Simulation summary

AgNaFBr [R3m]
functional: DFT-PBEsol
calculated smallest direct gap: 1.165 eV

TiFe2SrO6 [R32]
functional: BLYP
remark: not the ground state
magnetic moment: 0.77 μB/atom

ZrVTa2Ti2C6 [P3m1], -2% biaxial strain in the (0001) plane
functional: PET-OMAD-S (machine-learned potential)
volume: 10.2 Å³/atom

Ge3TiO8 [C2/m]
functional: CHGNet 0.3.0 (machine-learned potential)
volume: 10.0 Å³/atom

Al4TeSe2S [P3m1]
functional: PET-OMat-S+D3(BJ) (machine-learned potential)
elastic constant C44: 8.48 GPa
Poisson's ratio (Hill average): 0.247

AuAsP2Se7 [C2]
functional: SevenNet-l3i5+D3(BJ) (machine-learned potential)
bulk modulus: 27 GPa

TaVC2 [P-6m2]
functional: PET-OMAD-S (machine-learned potential)
bulk modulus: 316 GPa

Ru2PtCoSi4 [Pm]
functional: DFT-PBEsol
calculated band gap: 0.00 eV

α-SnO [P4/nmm], +2.4% biaxial strain in the (001) plane
functional: PBE+D3(BJ)
energy relative to the unstrained cell: 9.236 meV/atom
mean in-plane stress, positive in tension: 3.631 GPa

Cr2PGe [P-6m2]
functional: DFT (LDA)
density of states within about 0.2 eV of the Fermi level: 0.655 states/eV per atom
mean Fermi velocity: 2.381 10⁵ m/s

Bi2CoGeO6 [R3], -2.25% isotropic strain within the (0001) plane
functional: DFT-r2SCAN
density of states within about 0.2 eV of the Fermi level: 0.645 states/eV per atom
spin polarisation near the Fermi level: -100 %
largest spin moment on one atom: 2.616 μB

chalcopyrite zinc germanium arsenide, ε_[001] = -3%, uniaxial
functional: DFT-r2SCAN
remark: without LO-TO splitting
highest zone-center phonon: 279 cm-1
expt.: unstrained ZnGeAs2 (I-42d): highest zone-centre phonon = 276 cm⁻¹ (room-temperature micro-Raman)

Al2PAs [P-4m2]
functional: DFT-PBEsol
volume: 21.7 Å³/atom

W2Se3S, freestanding sheet
functional: DFT-PBE
electron effective mass: 0.36 m_e

Zr2NbO6 [P-3m1]
functional: DFT-PBE
volume: 10.8 Å³/atom

MoW2N3 [R32], R32-type order, 67% pairs of dissimilar atoms
functional: DFT (LDA)
volume: 9.9 Å³/atom

Ta3Ni2Ca2O10 [Fmm2]
functional: DFT-r2SCAN
largest spin moment on one atom: 0.970 μB

InCu3O2 [Cmme]
functional: DFT-r2SCAN
volume: 15.1 Å³/atom

zinc-blende mercuric telluride, at 1 gigapascals
functional: Stillinger-Weber (force field)
volume: 32.9 Å³/atom
expt.: HgTe (F-43m) at ambient pressure: volume = 33.85 Å³/atom (diffraction)

InLiSeTe [I212121], +1.5% isotropic strain within the (001) plane
functional: DFT (LDA)
calculated band gap: 1.23 eV

AlInPAs [Pmm2]
functional: DFT-HSE06
calculated smallest direct gap: 1.810 eV

diantimony tetroxide (SbO2) [Fm-3m]
functional: PBE+D3
density of states within about 0.2 eV of the Fermi level: 0.486 states/eV per atom
mean Fermi velocity: 3.729 10⁵ m/s

AlGa5As6 [Cm], +1% isotropic strain within the (001) plane
functional: DFT-r2SCAN
volume: 23.1 Å³/atom

SnSi7C8 [R3m], +3.6% shear deformation between [0001] and [1-100]
functional: DFT-PBEsol
hole mass (harmonic mean over directions): 0.613 m_e
energy relative to the unstrained cell: 6.098 meV/atom
shear stress: 4.910 GPa